First-principles data

Sr2ZnGa2 (C2/m), neutral Vac_Zn center, 30-atom cell, from the pure elements; r2SCAN; defect formation enthalpy ΔHf: 1.0 eV
Sr4Pd5Zn3 (P-6m2), Au_Pd center (site 2 of 4), 1 in 15; HSE06; electronic DOS in a window of about ±0.4 eV centered on the Fermi energy: 0.342 states/eV per atom
InZr5N4 (C2/m); r2SCAN (remark: doubtful); average volume per atom: 15 Å3/atom
NaLi2Sb (Fm-3m), (110) face, 7.2 Å film; HSE06; electron affinity: 3.2 eV
Sr4BiTe2Br (I4/mmm); PBEsol; hole eff. mass (directional harmonic avg.): 0.358 mₑ; polycrystalline shear modulus in the Voigt-Reuss-Hill approximation: 19.19 GPa; polycrystalline Young's modulus (Hill): 47.82 GPa; C11: 81.03 GPa; C12: 9.38 GPa
Hf2GaN (R3m), (11-20) face, 4.8 Å film; r2SCAN; electronic DOS in a window of about ±0.2 eV centered on the Fermi energy: 0.598 states/eV per atom
Sn2HgBi2 (P-1); PBEsol; electronic DOS in a window of about ±0.2 eV centered on the Fermi energy: 0.479 states/eV per atom; polycrystalline shear modulus in the Voigt-Reuss-Hill approximation: 15.83 GPa; polycrystalline Young's modulus (Hill): 43.06 GPa; ν (Hill average): 0.360; polycrystalline longitudinal elastic wave velocity vl: 2.681 km s⁻¹; transverse sound velocity vt of the polycrystalline aggregate: 1.254 km s⁻¹
LaYPt4Ni6 (Immm); HSE06 (remark: doubtful: this method may have relaxed the cell to another structure than the given one); mixing enthalpy with respect to P6/mmm YPt2Ni3 and P6/mmm LaPt2Ni3: 2.340 meV/atom
MgMn5O8 (I-4m2); B3PW91 (remark: not the ground state); calculated widest band gap in the vicinity of the Fermi level: 2.405 eV; calculated energy of the lowest unoccupied state relative to the highest occupied state: 2.405 eV; maximum atom-resolved spin moment: 4.495 Bohr magnetons
ordered MnAs0.5Sb0.5 (P-6m2), (11-20) face, 5.6 Å film; PBEsol+DMFT; maximum PM-phase persistent d-shell moment: 3.740 Bohr magnetons; maximum equal-time d-shell moment: 3.854 Bohr magnetons
GdVO3 (Pnma); PBEsol (remark: not the ground state); unit-cell edge length a: 5.577 angstrom; length of lattice vector b: 7.585 angstrom; c lattice constant: 5.269 angstrom; ρ: 7.635 g/cm³; mean nearest-neighbour (NN) spacing: 2.040 angstrom; separation of the closest pair of atoms: 1.976 angstrom; vs measured: a = 5.589, b = 7.632, c = 5.339 Å (295 K, on the paper's own axes), density 7.41 g/cm³ (perovskite, from unit-cell volume)
Tl2ReCl2Br4 (C2/m), (001) face, 17.7 Å film; optB88-vdW (remark: not the ground state); electron affinity: 5.0 eV
SrLaO4 (C2/m); SevenNet-l3i5 (machine-learned potential); ΔHf: -2.4 eV atom⁻¹
ScZn2 (P6_3/mmc); HSE06; calculated VBM–CBM gap: 0.0 eV
ZrCuGeAs (P4/nmm), Si_Ge center, 25% Si; r2SCAN; unit-cell edge length a: 3.694 angstrom; c lattice constant: 9.694 angstrom; mean distance between the dopant and its 8 nearest neighbours: 2.729 angstrom; per-atom volume change ΔV/V0: -0.684 %
monoclinic V6C5 (C2/m), (110) face, 8.4 Å film; PBEsol; calculated VBM–CBM gap: 0.0 eV; vs measured: bulk V6C5 (phase not stated): band gap 0 eV (metallic, no gap)